Calculated properties

Task: estimate the LDA result for a substitutional Pb dopant (PbSn) in bct elemental tin [I4/mmm, no. 139] (12.5% Pb-doped).
Answer: electronic density of states near the Fermi level (within about 0.4 eV) 0.549 states/eV per atom

Q: What does r²SCAN give for a (010) slab of BaSe2 (barium diselenide) [C2/c, no. 15] (film 9.6 angstroms in thickness)?
A: The surface energy per unit area is 0.58 J/m2.

Q: What does GGA-PBE give for the (100) surface of γ-TiCu [P4/nmm] (4.7 Å film)?
A: The electronic density of states near the Fermi level (within about 0.2 eV) is 1.150 states/eV per atom.

Task: estimate the GGA-PBEsol result for WMoC [P3m1, no. 156].
Answer: elastic stiffness constant C13 232.5 GPa, elastic stiffness constant C33 528.1 GPa and elastic stiffness constant C44 156.7 GPa

Q: What does GGA-PBEsol give for a 2D sheet of Bi6Te6Se2S?
A: The E_vac − E_CBM is 4.59 eV.

Task: estimate the PET-OMAD-S (machine-learned potential) result for the Ge2Si3(100) surface [C2/m, no. 12] (H-terminated 9.8 Å slab).
Answer: surface formation energy with respect to the bulk and H2 molecules 0.143 J/m2

Task: estimate the r²SCAN result for a 2D sheet of Sn2Ge2Se5O3.
Answer: computed bandgap 0.00 eV

Q: What does r²SCAN give for a Pd-for-Ni substitution (PdNi) in NiAl (nickel monoaluminide) [R-3m, no. 166] (+1.6% biaxial strain in the (0001) plane (cubic {111}), 1 in 16 substituted)?
A: The energy of substitution is -0.67 eV.

Task: estimate the PBE+D3(BJ) result for GaS [R-3m] (under +2.4% of biaxial strain in the (0001) plane).
Answer: a-axis length 3.703 Å and unit-cell parameter c 22.71 Å
In experiments on unstrained GaS (3-layer polytype, R-3m), a = 3.605, c = 23.45 Å (powder X-ray diffraction).

Task: estimate the r²SCAN result for the (010) surface of orthorhombic BaI2 [Pnma] (8.2 Å film).
Answer: computed bandgap 4.17 eV

Q: What does TPSS give for the GaAlP2(11-20) surface [P3m1, no. 156] (film 5.8 angstroms in thickness)?
A: The E_vac − E_VBM is 5.75 eV.

Q: What does HSE give for a sheet of BiSbSeTe2 [P2/m] (2 layers)?
A: The computed bandgap is 0.69 eV.